Computed values

We ran PBE on fluorite-type SiO2 and found that its mean atomic volume is 8.0 Å³/atom. Measurements on SiO2 (P3221) find a volume of 12.56 Å³/atom (diffraction).
We ran PBEsol on 3C-SiC in F-43m (biaxially strained by +4.5% in the (001) plane, cell otherwise fixed) and found that its theoretical smallest direct gap is 4.293 eV. As measured, unstrained SiC (cubic, F-43m) has a smallest direct gap of 6.0 eV (300 K).
We ran r2SCAN on NbTi2HfSi8 in Amm2 (remark: doubtful: it includes the strain energy of another functional's geometry) and found that its formation energy per atom is -0.50 eV/atom.
We ran MACE-MPA-0 (machine-learned potential) on SnLa2SrO6 in R32 and found that its formation energy per atom is -2.71 eV/atom.
We ran PBE on VTi2HfO8 in P2 (-2% [010] uniaxial strain) (remark: doubtful) and found that its N(E) within ~0.4 eV of E_F is 0.258 states/eV per atom and its spin polarization P close to the Fermi level is 92.60 %.
When MoWGeSi3 in Amm2 is calculated with WC, the formation energy per atom is -0.37 eV/atom.
We ran PET-OMat-S (machine-learned potential) on CoPtGeSi in P21/m and found that its G_H is 67.78 GPa and its E_VRH is 178.6 GPa.
We ran r²SCAN+D4 on ZnMg2O3 in P-3m1 (under uniaxial strain of +1.6% in the [0001] direction, other dimensions fixed) and found that its harmonic average of the effective mass of holes over crystal directions is 1.101 m_e, its strain energy is 2.634 meV atom⁻¹ and its uniaxial tensile stress (negative in compression) is 5.598 GPa.
When Ti4CoAlN2 in P-6m2 (-1.5% uniaxial strain along [0001]) is calculated with r2SCAN, the N(E) within ~0.2 eV of E_F is 0.710 states/eV per atom, the strain energy is 2.695 meV atom⁻¹ and the uniaxial tensile stress (negative in compression) is -4.439 GPa.
When InSbSe2Te in R3m is calculated with LDA, the mean atomic volume is 26.2 Å³/atom.
We ran PBE on AlIn2YN4 in I4/mmm (pressure: 4 GPa) (remark: without LO-TO splitting) and found that its highest phonon wavenumber at q = 0 (without LO–TO splitting) is 592 cm^-1.
When Co4TbP12 in Im-3 is calculated with PBE, the mean atomic volume is 13.9 Å³/atom.
When Al2ScIn3N6 in P31m (-0.8% [11-20] uniaxial strain) is calculated with PBE, the electron effective mass is 0.19 m_e.
When LaAl3C3 in P63/mmc (+2.4% biaxial strain in the (0001) plane) is calculated with PBE, the theoretical bandgap energy is 0.00 eV.
When B1 YAs is calculated with LDA (remark: without LO-TO splitting), the highest phonon wavenumber at q = 0 (without LO–TO splitting) is 196 cm^-1.
When ZnSb2 in Pa-3 is calculated with PBE, the N(E) within ~0.4 eV of E_F is 0.540 states/eV per atom.
We ran PBE on NiIr2TaSi4 in Pm and found that its formation energy per atom is -0.30 eV/atom.
We ran LDA on a freestanding sheet of BiTeI (-0.75% equibiaxial in-plane strain) and found that its strain energy is 0.755 meV atom⁻¹ and its mean in-plane 2D stress (positive = tensile) is -0.315 N/m.
We ran PBEsol on Mg2CdZnO4 in P4mm and found that its lowest zone-center optical phonon frequency (negative if imaginary) is 92.64 cm^-1.
When NbTaScYO8 in P2 (-3.6% [001] uniaxial strain) is calculated with PET-OMat-S (machine-learned potential), the strain energy is 10.17 meV atom⁻¹ and the uniaxial tensile stress (negative in compression) is -7.030 GPa.
When MnSi2 in Fm-3m is calculated with r2SCAN, the mean atomic volume is 14.2 Å³/atom.
We ran r2SCAN on AlInSc2O6 in R3 ((0001)-plane biaxial strain: +2%) and found that its strain energy is 11.20 meV atom⁻¹ and its average in-plane stress (tensile positive) is 8.156 GPa.
We ran PBE on TaBiBa2S6 in R-3 and found that its theoretical bandgap energy is 0.88 eV.
When GaIn3NAs3 in Pm is calculated with LDA (remark: without LO-TO splitting), the highest phonon wavenumber at q = 0 (without LO–TO splitting) is 496 cm^-1.